BiSb₃S₄Te₂ (Cm), +1% uniaxial strain parallel to [010] by HISS -> calculated VBM–CBM gap 1.06 eV
NaScTe₂ (R3m) by MS2 -> calculated VBM–CBM gap 1.14 eV [experiment: NaScTe2 (R-3m): band gap 1.2 eV (powder, optical absorption)]
GaAg₂SrSi (I4mm) by HSE06 hybrid DFT -> calculated VBM–CBM gap 0.00 eV
SC16 gallium arsenide by HSEsol -> calculated VBM–CBM gap 0.00 eV [experiment: GaAs (phase not stated): band gap 1.43 eV (near room temperature)]
Zn₂MgO₃ (P3m1), (0001) in-plane biaxial strain of +2% by r2SCANh -> calculated VBM–CBM gap 2.60 eV [experiment: Zn2MgO3 (alloy, P63mc): band gap 3.99 eV (film, optical transmission)]
Cu₂O (cuprous oxide) (P4₃2₁2) by r2SCAN meta-GGA (remark: doubtful: the gap is so narrow that the bands may be crossed or inverted) -> calculated VBM–CBM gap 0.10 eV [experiment: Cu2O (cuprite, Pn-3m): band gap 2.2 eV]
SnZnNiCo (I4̄m2), cell parameters taken from CoNiZnGe by HSE12s -> calculated VBM–CBM gap 0.00 eV
ilmenite-type zinc metastannate by HSE06 hybrid DFT -> calculated VBM–CBM gap 3.37 eV [experiment: band gap 3.7 eV (powder, optical absorption)]
NaAg3HfS4 (P-43m), +1.12% shear strain between [001] and [110] by TASK -> calculated VBM–CBM gap 2.78 eV
CdZn₃Sr₂O₆ (C2), cell parameters taken from Ba₂Zn₃CdO₆ by HSE06 hybrid DFT -> calculated VBM–CBM gap 2.26 eV
ZrCaSb₂ (Cm) by r2SCAN meta-GGA -> calculated VBM–CBM gap 0.00 eV
Sn₂AuCu₂Ag (I4mm), under +1.8% shear between [110] and [001] by vdW-DF-cx -> calculated VBM–CBM gap 0.00 eV
K₃FrBr₄ (Cmmm), cell parameters taken from FrRb₃Br₄ by WC -> calculated VBM–CBM gap 3.89 eV
Al₂Mo (Pmmn) by HISS -> calculated VBM–CBM gap 0.00 eV [experiment: Al2Mo (phase not stated): band gap 0 eV (metallic, no gap)]
ZnO (zinc oxide) (P4₂/mmc) by HSE06 hybrid DFT (remark: doubtful) -> calculated VBM–CBM gap 0.87 eV [experiment: ZnO (phase not stated): band gap 3.35 eV (bulk, listed as optical band gap)]
high-temperature hexagonal barium aluminate, +1.5% uniaxial strain parallel to [11̄00] by B3LYP+SOC -> calculated VBM–CBM gap 5.84 eV [experiment: unstrained BaAl2O4 (P63): band gap 5.8 eV (approximate)]
AlB2-type manganese diboride (P6/mmm), under +2.25% shear between [0001] and [112̄0] by HSE06 hybrid DFT -> calculated VBM–CBM gap 0.00 eV [experiment: unstrained MnB2 (P6/mmm): band gap 0 eV (a metal, no gap)]
CuBa₂O₂F (R3̄m), (0001) in-plane biaxial strain of +1% by HSE06 hybrid DFT -> calculated VBM–CBM gap 3.77 eV
Al₃Ni₂CoZr₃ (P6̄2m) by DFT-LDA -> calculated VBM–CBM gap 0.00 eV
Al₄CuNi₂Co (Pmmm) by HSE06 hybrid DFT -> calculated VBM–CBM gap 0.00 eV
SiC (C2/m), -1.2% uniaxial strain along [100] by PBE0 -> calculated VBM–CBM gap 1.65 eV [experiment: unstrained SiC (α, P63mc): band gap 3.0 eV (300 K)]
GaB2N2As (P3m1), on the lattice of GaB2N2P by HSE06 hybrid DFT -> calculated VBM–CBM gap 0.00 eV
NiZrGe (P6̄2m) by r2SCAN meta-GGA -> calculated VBM–CBM gap 0.00 eV
AuPtCa₂N (P4/mmm) by DFT (PBEsol) -> calculated VBM–CBM gap 0.00 eV